Calculated properties

tetragonal Li2LuAlO4 (space group I-42m, No. 121) by HSE06 -> computed smallest valence-to-conduction band gap at the same k-point 6.678 eV
tetragonal RbAgH3 (space group I4/mmm, No. 139) by HSE06 -> computed smallest valence-to-conduction band gap at the same k-point 2.361 eV, direction-averaged hole mass mh (harmonic mean) 0.445 m₀, VRH shear modulus G 9.58 GPa, Young's modulus (Voigt–Reuss–Hill average) 22.91 GPa, elastic tensor component C11 24.56 GPa, elastic tensor component C12 3.46 GPa
monoclinic Mo2SSe2Te (space group Pm, No. 6) by HSE06+D3 -> computed smallest valence-to-conduction band gap at the same k-point 1.819 eV
rhombohedral Sb2Se2Te (space group R3m, No. 160), +0.5% uniaxial strain along [0001] by TASK -> computed smallest valence-to-conduction band gap at the same k-point 0.570 eV
monoclinic Al3BN2As2 (space group Cm, No. 8) by HSE06 -> computed smallest valence-to-conduction band gap at the same k-point 0.648 eV
trigonal HfZrTiS6 (space group P3m1, No. 156), -0.75% uniaxial strain along [11-20] by HSE06+D3(BJ) -> computed smallest valence-to-conduction band gap at the same k-point 1.061 eV, E(ε) − E(0) 0.547 meV atom⁻¹, applied uniaxial stress (σ > 0 for tension) -1.159 GPa
rhombohedral MgCN2 (space group R-3m, No. 166), -0.5% biaxial strain in the (11-20) plane by PBEsol -> computed smallest valence-to-conduction band gap at the same k-point 4.476 eV
BaMgOS (space group P63mc) by HISS+SOC -> computed smallest valence-to-conduction band gap at the same k-point 5.285 eV
Hf3S4Se2 (space group Cm) by PBE0 -> computed smallest valence-to-conduction band gap at the same k-point 2.409 eV
orthorhombic Cs3RbBr4 (space group Cmmm, No. 65) by HSE06 -> computed smallest valence-to-conduction band gap at the same k-point 5.435 eV
tetragonal GaGe2P (space group I-42d, No. 122) by LDA -> computed smallest valence-to-conduction band gap at the same k-point 0.368 eV
trigonal HgAlSeI (space group P3m1, No. 156), on the lattice of HgAlTeI by optB88-vdW -> computed smallest valence-to-conduction band gap at the same k-point 0.587 eV
rhombohedral SiCl3 (space group R-3, No. 148) by RS-DDH -> computed smallest valence-to-conduction band gap at the same k-point 8.566 eV
rhombohedral In3Al2As5 (space group R3m, No. 160) by HSE06 -> computed smallest valence-to-conduction band gap at the same k-point 1.013 eV
ZrNBr (space group Pmmn) by rev-vdW-DF2 -> computed smallest valence-to-conduction band gap at the same k-point 1.791 eV
wurtzite MgSe (space group P6_3mc, No. 186), +2.4% biaxial strain in the (11-20) plane by PBEsol -> computed smallest valence-to-conduction band gap at the same k-point 2.338 eV; vs expt.: unstrained MgSe (zinc blende, F-43m): band gap = 4.05 eV (300 K)
triclinic Sr4HfGe3O12 (space group P-1, No. 2) by HSE06 -> computed smallest valence-to-conduction band gap at the same k-point 4.029 eV
orthorhombic Ca4Bi6O13 (space group Amm2, No. 38), at 5 GPa by HSE06 -> computed smallest valence-to-conduction band gap at the same k-point 2.905 eV; vs expt.: Ca4Bi6O13 (Amm2) at ambient pressure: band gap = 2.82 eV (powder, diffuse reflectance)
rhombohedral InGa6N7 (space group R3m, No. 160) by HSE06 -> computed smallest valence-to-conduction band gap at the same k-point 1.878 eV
Cu2In2S3Te (space group C2), +3.6% shear strain between [100] and [010] by M05-2X -> computed smallest valence-to-conduction band gap at the same k-point 3.562 eV
Ba2SrO3 (space group Cmcm), at 6 GPa by r2SCAN -> computed smallest valence-to-conduction band gap at the same k-point 3.120 eV
tetragonal CsAgI2 (space group P4/nmm, No. 129) by HSE06 -> computed smallest valence-to-conduction band gap at the same k-point 3.043 eV
orthorhombic Au2ZnSiS4 (space group Pmn2_1, No. 31), -1.2% biaxial strain in the (001) plane by HSE06 -> computed smallest valence-to-conduction band gap at the same k-point 2.599 eV
orthorhombic Mg3TaN3 (space group Cmcm, No. 63), +2% biaxial strain in the (100) plane by PBEsol (remark: doubtful: the gap is so narrow that the bands may be crossed or inverted) -> computed smallest valence-to-conduction band gap at the same k-point 0.068 eV